Calculated properties

With rev-vdW-DF2, we obtain for monoclinic KTl2OsO6 [C2/m] a calculated density of 6.52 g/cm³, a signed distance to the hull of all other phases (positive above) of 85 meV/atom and a DOS at EF of 0.25 per eV per atom.
With r2SCAN, we obtain for CsCl-type ScRh a calculated density of 7.42 g/cm³, a signed distance to the hull of all other phases (positive above) of -317 meV/atom and a DOS at EF of 0.271 per eV per atom.
With rev-vdW-DF2, we obtain for monoclinic Pd3S4Cl2 [C2/m] an atomic volume of 20.2 Å^3/atom.
With r2SCAN, we obtain for cubic TlF3 [Fd-3m] an atomic volume of 24.3 Å^3/atom. When TlF3 (Pnma) is measured, the volume is 12.40 Å³/atom (diffraction).
With r2SCAN, we obtain for Mn2Co4GaSn [P4/mmm] a magnetization M of 1.22 μB per atom.
Calculations on cubic Cs2LiInF6 [Fm-3m] with HSE06 yield a magnetization M of 0.00 μB per atom.
With r²SCAN+rVV10, we obtain for rhombohedral Li2Ca(CO3)2 [R-3] a calculated density of 2.53 g/cm³ and a cohesive energy Ec of 5.66 eV/atom.
Calculations on tetragonal MgV2O4 [I4_1/amd] with r2SCAN yield an atomic volume of 10.5 Å^3/atom. Measurements on MgV2O4 (Fd-3m) find a volume of 10.66 Å³/atom (diffraction).
With a fit to the RPA's screening (on r²SCAN's bands), we obtain for rhombohedral CaSnSe2 [R-3m] an inverse screening length of 1.20 Å⁻¹.
With r2SCAN, we obtain for tetragonal KCuCoS2 [I-4m2] a calculated density of 3.83 g/cm³, a signed distance to the hull of all other phases (positive above) of -6 meV/atom and a cohesive energy Ec of 3.82 eV/atom.
Calculations on tetragonal KLiIn [I-42m] with r2SCAN yield an atomic volume of 31.0 Å^3/atom.
Calculations on monoclinic Rb2Na3IO6 [C2/m] with HSE06 yield a calculated lowest direct bandgap of 4.21 eV.